Simulation summary

Crystal	Symmetry	Case	Functional	Remark	Result	measured
rammelsbergite (NiAs2)	Pnnm	(100) surface, 7.0 Å film	GGA-PBE	doubtful	density of states within about 0.2 eV of the Fermi level 0.543 states/eV per atom	-
rocksalt strontium telluride(110)	-	t_film = 7.1 Å	GGA-PBE	-	ionization potential 3.8 eV	-
ScP	-	(001) film, about 11 Å thick	GGA-PBE	-	calculated band gap 0.0 eV	-
hexagonal lithium arsenide	P6/mmm, hexagonal	point defect V_Li× (2-fold site), As-rich limit, 32-atom supercell	MACE-MPA-0+D3(BJ) (machine-learned potential)	-	formation energy 0.8 eV	-
orthorhombic Ni₄La₂SiGe₃	Amm2, orthorhombic	-	GGA-PBEsol	-	density 7.576 g/cm³; mean distance to the nearest neighbour 2.491 Å; lattice constant a 5.871 Å; lattice constant b 5.837 Å; lattice constant c 9.704 Å; mean distance from Ge to its 5 nearest neighbours 2.426 Å	-
Mg2SiO4	P-3m1	N substituting for O (site 1 of 2), 1 in 24	r2SCAN+D4	-	substitution energy 6.1 eV	-
w-boron nitride(10-10)	-	t_film = 11.0 Å	GGA-PBE	-	calculated smallest direct gap 4.649 eV	BN (hexagonal (h-BN), P63/mmc): smallest direct gap 6.4 eV (film, 300 K, photocurrent spectroscopy)
trigonal ScGe₂SbS₅	P3m1, trigonal	-	HSE06	-	calculated smallest direct gap 1.197 eV	-
cubic CdLi₃	Fm-3m, cubic	-	LDA	-	formation energy -0.2 eV per atom	-
Al2NP	R-3m	-	PET-OMAD-S (machine-learned potential)	-	bulk modulus 158 GPa	-
tetragonal Pb₄Ru₄O₁₃	I-4m2, tetragonal	point defect V_O× (site 1 of 3), 42-atom cell, μi = μi(pure element)	r²SCAN	doubtful: it includes the strain energy of another functional's geometry	formation energy 3.7 eV	-
trigonal WTaS₂Se₂	P3m1, trigonal	point defect Bi_Ta (next to 3 S and 3 Se), substituted fraction x = 1/6	optB88-vdW	-	density of states within about 0.4 eV of the Fermi level 0.314 states/eV per atom	-
monoclinic ordered MoSe₀.₇₅Te₁.₂₅	Cm, monoclinic	-	LDA	doubtful: it includes the strain energy of another functional's geometry	formation energy -0.4 eV per atom	-
EuGe2-type calcium disilicide	-	point defect V_Si×, Ca-rich limit, 27-atom supercell	GGA-PBEsol	-	formation energy 0.4 eV	-
trigonal Ga₃InTeSe₃	P3m1, trigonal	point defect V_Ga× (next to 1 Ga and 3 Se), biaxially strained by -0.75% in the (0001) plane (ordered-cell indices), supercell of 32 atoms	r2SCAN+D4	doubtful: the moment doesn't fit the electron count, so bands are partly filled on this k-mesh	net spin moment of the cell 0.556 μB; largest spin moment on one atom 0.111 μB	-
IrTe2	P-3m1	sheet, 2 layers	LDA	-	density of states within about 0.2 eV of the Fermi level 0.696 states/eV per atom	-
omega-zirconium(0001)	-	t_film = 11.4 Å	AM05	doubtful: it includes the strain energy of another functional's geometry	surface energy 2.3 J/m²	Zr (α (hcp), P63/mmc): mean surface energy 1.9 J/m²
HfRh3	Pm-3m	Sc substituting for Hf, 1 in 8	r²SCAN	-	lattice constant a 3.912 Å; mean distance from the doped site to its 12 nearest neighbours 2.773 Å; change in volume per atom -0.054 %	-
tetragonal cadmium sulphide	I4/mmm, tetragonal	point defect In_Cd, +3% biaxial strain in the (001) plane, 1/16 doping	GGA-PBEsol	-	substitution energy -0.3 eV	-
Ti8Mn4Be3Os	Pm-3m	neutral Ti-on-Mn antisite (site 2 of 2), 32-atom cell	GGA-PBE	-	spin polarisation near the Fermi level -4.07 %	-
trigonal AlGaB₄N₆	P3m1, trigonal	point defect Si_B (site 3 of 4), with 6.25% silicon	HSE06	-	calculated widest gap near the Fermi level 1.929 eV; calculated gap between filled and empty levels 1.096 eV; net spin moment of the cell 1 μB; largest spin moment on one atom 0.083 μB	-
Sn3SiO8	Cmmm	-	HSE03	-	calculated widest gap near the Fermi level 2.755 eV; calculated gap between filled and empty levels 2.755 eV	-
MoTi	-	(010) thin film, slab thickness ca. 12 Å, Miller indices {110} in the underlying cubic lattice, Al substitution at the outermost Ti positions	optB88-vdW	-	density of states within about 0.2 eV of the Fermi level 0.962 states/eV per atom	-
monoclinic ordered W₀.₆Mo₀.₄Si₂	C2/m, monoclinic	-	PET-MAD-S 1.6 (machine-learned potential)	-	volume 13 Å³ per atom	-
tetragonal ordered Ti₀.₅Zr₀.₅N(110)	P4/mmm, tetragonal	t_film = 6.6 Å	r²SCAN	-	mean distance to the nearest neighbour 2.148 Å; distance between the film's outermost nuclei 4.598 Å; shortest distance between two atoms 2.006 Å	-
antifluorite lithium sulphide(111)	Fm-3m, cubic	t_film = 6.6 Å	LDA	doubtful: it includes the strain energy of another functional's geometry	surface energy 0.5 J/m²	-
trigonal MoW₃S₂Se₆	P3m1, trigonal	point defect As_S (next to 3 Mo), substituted fraction x = 1/6	PBE+D3(BJ)	-	substitution energy 1.8 eV	-
HfZrS4	P2/m	-	vdW-DF-cx	-	calculated widest gap near the Fermi level 0.885 eV; calculated gap between filled and empty levels 0.885 eV	-
tetragonal MgHg₂S₂Se(100)	I-4m2, tetragonal	t_film = 6.3 Å	PW91	doubtful: it includes the strain energy of another functional's geometry	surface energy 0.3 J/m²	-
Hf₃S₂Se₂Te₂	-	point defect V_S× in a sheet, 27-atom cell, μi = μi(pure element)	PET-OMat-S (machine-learned potential)	-	formation energy 3.3 eV	-
PbCdSeTe	R3m	under +3% of biaxial strain in the (0001) plane (on the ordered crystal's own axes)	HSE06@PBE	-	calculated widest gap near the Fermi level 0.464 eV; calculated gap between filled and empty levels 0.464 eV	-
monoclinic Fe₂SbAsS₂(010)	Pc, monoclinic	t_film = 11.6 Å	GGA-PBE	doubtful	surface energy 1.0 J/m²	-